Calculated properties

According to r2SCAN, Ni4Mn3Fe [#139] (remark: doubtful: it relaxed to a cell whose proportions differ from the given one's by over 8%) has a V/N of 12.2 Å³/atom.
According to PBEsol, SrAl2ZrO6 [#155] has a V/N of 10.2 Å³/atom.
According to r2SCAN, TaZn7 [Fm-3m] (-1.5% uniaxial strain along [111]) has a V/N of 14.7 Å³/atom.
At the EAM (force field) level, D019 Co3Mo [P63/mmc] shows a V/N of 12.2 Å³/atom. Measurements on Co3Mo (P63/mmc) find a volume of 11.69 Å³/atom (diffraction).
At the EAM (force field) level, Cu5Ag4 [#87] shows a V/N of 14.7 Å³/atom.
According to r2SCAN, Mo4Fe [I4/m] has a V/N of 15.0 Å³/atom.
According to r2SCAN, NaCl-type uranium monoarsenide has a V/N of 26.1 Å³/atom. In experiments on it, the volume is 23.96 Å³/atom (diffraction).
At the r2SCAN level, HgCdSeTe [#156] shows a V/N of 32.4 Å³/atom.
According to PET-MAD-S 1.6 (machine-learned potential), SnPb2Si13 [P-42m] (+2.4% biaxial strain in the (001) plane) has a V/N of 23.8 Å³/atom.
At the rev-vdW-DF2 level, Sn3HfS3Se5 [P3m1] (+2% biaxial strain in the (0001) plane) shows a V/N of 25.3 Å³/atom.
At the MACE-MPA-0+D3(BJ) (machine-learned potential) level, C2Cl3N [#14] (P = 1.5 GPa) shows a V/N of 19.8 Å³/atom.
According to PBEsol, HfRuGe [Pnma] (-0.5% biaxial strain in the (100) plane) has a V/N of 16.1 Å³/atom.
At the r2SCAN level, InAl2NAsP [Pm] shows a V/N of 19.4 Å³/atom.
According to r2SCAN, Mg2Cd5Te7 [#160] ((0001)-plane biaxial strain: +1.5%) has a V/N of 35.4 Å³/atom.
According to PBEsol, Ni3AuCu2Sn2 [Amm2] has a V/N of 13.9 Å³/atom.
According to r2SCAN, Zr3Cu4SiGe [#174] has a V/N of 15.6 Å³/atom.